At the DFT-PBEsol level, BeZnPb2As4 [I-42m, #121] (using the BeZnSn2As4 cell parameters) shows an electronic DOS in a window of about ±0.2 eV centered on the Fermi energy of 0.080 states/eV per atom.
According to WC, Ta2CrRu [Fm-3m, #225] has an electronic DOS in a window of about ±0.2 eV centered on the Fermi energy of 0.304 states/eV per atom and a ⟨v_F⟩ of 4.622 10⁵ m/s.
According to vdW-DF-C09, Ag3CuSe2 [R32] (-0.5% biaxial strain in the (11-20) plane) has an electronic DOS in a window of about ±0.2 eV centered on the Fermi energy of 0.055 states/eV per atom, a ΔE vs. the undeformed cell of 0.185 meV per atom and an average in-plane stress (σ_xx + σ_yy)/2 (tensile > 0) of -0.317 GPa.
According to PET-OMat-S+D3(BJ) (machine-learned potential), C10H6N2O4 [P-1, #2] (under an applied pressure of 3 GPa) has a volume per atom of 8.5 Å3/atom. Experiment gives C10H6N2O4 (P-1) at ambient pressure a volume of 10.78 Å³/atom (diffraction).
According to DFT-PBEsol, Y2Fe3CoGe4 [C222, #21] has a volume per atom of 15.4 Å3/atom.
According to HSEsol, Co5Ni [Cmmm, #65] (+1.6% strain along the [100] axis, no transverse cell relaxation) has an electronic DOS in a window of about ±0.2 eV centered on the Fermi energy of 0.342 states/eV per atom, a spin polarization ratio near the Fermi energy of -44.26 %, a largest on-site spin moment of 2.085 μB, a ΔE vs. the undeformed cell of 2.158 meV per atom and a uniaxial stress (tension positive) of 3.912 GPa.
According to GFN1-xTB (tight binding), V6C3O [R3, #146] (remark: without LO-TO splitting) has a maximum zone-center phonon frequency (no LO-TO splitting) of 523 cm^-1.
At the rSCAN level, Co5Cu4 [I4/mmm, #139] (remark: doubtful: it includes the strain energy of another functional's geometry) shows a formation enthalpy of 0.10 eV atom⁻¹.
At the SevenNet-l3i5 (machine-learned potential) level, InPd6Te [P4/mmm, #123] shows a volume per atom of 16.9 Å3/atom.
According to DFT-PBEsol, Au2TiF6 [P-31m] (remark: without LO-TO splitting) has a maximum zone-center phonon frequency (no LO-TO splitting) of 586 cm^-1.
According to DFT-HSE06, Cu3NiAl6 [Amm2, #38] has an electronic DOS in a window of about ±0.2 eV centered on the Fermi energy of 0.315 states/eV per atom.
According to DFT-HSE06, TaCo4Si5 [P4/mmm, #123] has a volume per atom of 11.2 Å3/atom.